1. GeSiCSn (P6₃mc, No. 186), Al(Ge) center, substitution level 1/8: DFT (r2SCAN) ΔE_sub 0.74 eV
2. SnSi₂Ge₃ (I4̄m2, No. 119), (100) facet, slab thickness 4.1 Å, H-passivated: HSEsol calculated bandgap energy 2.10 eV
3. TaSTe (R3m, No. 160): rVV10 V/N 24.0 Å³/atom
4. α-PtO2 (P-3m1), sheet, 3 layers: WC VBM depth below vacuum 7.14 eV
5. WGe2 (I4/mmm), (110) surface, 9.4 Å film: RPBE (remark: doubtful: it includes the strain energy of another functional's geometry) γ_surf 1.49 J/m^2
6. Sn₂SiGe₃ (Cmc2₁, No. 36): PW91 (remark: doubtful: it includes the strain energy of another functional's geometry) formation energy 0.05 eV/atom
7. RuNi (R3̄m, No. 166), (112̄0) facet, film thickness 3.9 Å: DFT (PBE) D(E) averaged from about 0.2 eV below to about 0.2 eV above EF 2.110 states/eV per atom
8. CdK₄P₂ (R3̄m, No. 166): PBE0 calculated maximum bandgap in the neighbourhood of the Fermi energy 2.188 eV, calculated ε(lowest unoccupied) − ε(highest occupied) 2.188 eV
9. ZrHfSi₂O₈ (Pm, No. 6), neutral V(O) center (site 4 of 8), 24-atom supercell, referenced to the pure elements: DFT (r2SCAN) (remark: doubtful: it includes the strain energy of another functional's geometry) E_f 6.13 eV
10. CaB6 (Pm-3m), C substituting for B, 4.17% C: DFT (r2SCAN) unit cell dimension a 4.114 angstrom, average nearest-neighbor distance at the 5-coordinate dopant site 1.665 angstrom, relative change in volume per atom -1.897 %
11. zinc-blende GaN (F-43m), (110) surface, 11.3 Å film: PBEsol+D3(BJ) VBM depth below vacuum 5.85 eV; vs expt.: GaN (P63mc): ionisation energy = 7.5 eV (p-type; sum of electron affinity and band gap)
12. NiPdSi₂ (Pmn2₁, No. 31), (100) facet, film thickness 5.1 Å: DFT (PBEsol) γ_surf 1.72 J/m^2
13. InZn₂LaAs (P4/nmm, No. 129): MACE-MPA-0 (machine-learned potential) (remark: without LO-TO splitting) highest Γ-point phonon frequency 189 cm^-1
14. SiSn (R3̄m, No. 166), (101̄1) facet, slab thickness 14.3 Å, H-passivated: MACE-MPA-0 (machine-learned potential) surface formation energy with respect to the bulk and H₂ molecules 0.236 J/m^2
15. ZrHfGeSi₃ (C2, No. 5): DFT (PBEsol) D(E) averaged from about 0.4 eV below to about 0.4 eV above EF 0.321 states/eV per atom, formation energy referenced to the C2 phases of Hf₂GeSi₃ and Zr₂GeSi₃ -0.393 meV atom⁻¹
16. B3 aluminum phosphide, (110) facet, film thickness 9.7 Å: DFT (r2SCAN) VBM depth below vacuum 6.00 eV
17. Ti₂NCl (P6̄m2, No. 187), O(N) center, substitution level 1/9: DFT (PBE) unit cell dimension a 2.991 angstrom, lattice constant c 6.464 angstrom, average nearest-neighbor distance at the 6-coordinate dopant site 2.209 angstrom, relative change in volume per atom 0.032 %
18. AgNi (R3̄m, No. 166), (101̄0) facet, film thickness 4.7 Å: DFT (PBEsol) calculated bandgap energy 0.00 eV
19. CuAu-type InMg: DFT-LDA D(E) averaged from about 0.2 eV below to about 0.2 eV above EF 0.388 states/eV per atom, ⟨vF⟩ 13.28 10⁵ m/s
20. NbTiCN (R3m, No. 160), Mn(Ti) center, substitution level 1/7: DFT (r2SCAN) (remark: doubtful: it includes the strain energy of another functional's geometry) ΔE_sub 3.54 eV
21. GaAlAs₂ (P4/mmm, No. 123), Zn(Al) center, substitution level 1/8: DFT (PBE) D(E) averaged from about 0.4 eV below to about 0.4 eV above EF 0.496 states/eV per atom
22. Hf₂SrBaO₆ (Fm3̄m, No. 225): RPBE V/N 14.8 Å³/atom
23. CsBC₇ (Amm2, No. 38), neutral V(B) center, 36-atom host supercell: DFT (PBEsol) average outward displacement of the defect's nearest neighbors -0.030 angstrom, max. displacement of host atoms 0.165 angstrom
24. zinc silicon nitride (R3m, No. 160), (112̄0) facet, film thickness 9.2 Å: DFT (PBEsol) electron affinity (EA) 4.26 eV
25. monoclinic AlGaO₃, (001) facet, film thickness 11.0 Å: HSE06@PBE calculated bandgap energy 3.43 eV; vs expt.: AlGaO3 (alloy, R-3c): band gap = 6.45 eV (film, XPS energy-loss onset)
26. Fe₄Sb₃AsS₄ (P1, No. 1): DFT (PBEsol) ρ 7.073 g/cm3, mean nearest-neighbor separation 2.275 angstrom, unit cell dimension a 5.788 angstrom, b 5.895 angstrom, lattice constant c 5.904 angstrom, mean interatomic distance between antimony and its 4 nearest neighbouring atoms 2.525 angstrom
27. PbFCl-type BaFI, (100) facet, film thickness 9.2 Å: DFT (PBEsol) VBM depth below vacuum 5.23 eV
28. sulvanite-type Cu3TaSe4 (P-43m), neutral Ta vacancy, 32-atom cell, from the pure elements: TPSS (remark: doubtful: it includes the strain energy of another functional's geometry) E_f 5.01 eV
29. Cd₂CaSb₂ (P3̄m1, No. 164), (101̄1) facet, film thickness 10.6 Å: HSE06@PBE VBM depth below vacuum 4.56 eV
30. Sb₂SeTe₂ (R3m, No. 160), sheet, number of layers: 1: DFT-LDA (remark: doubtful) electron affinity (EA) 4.36 eV
31. NiMnF₄ (Cmmm, No. 65): DFT (PBEsol) (remark: not the ground state) highest spin moment of any atom 4.571 μB
32. AlCaSi, (11-20) film, ~10 Å thick, indexed on the ordered crystal's axes, outermost Ca replaced by Sr: DFT (r2SCAN) work function Φ 3.74 eV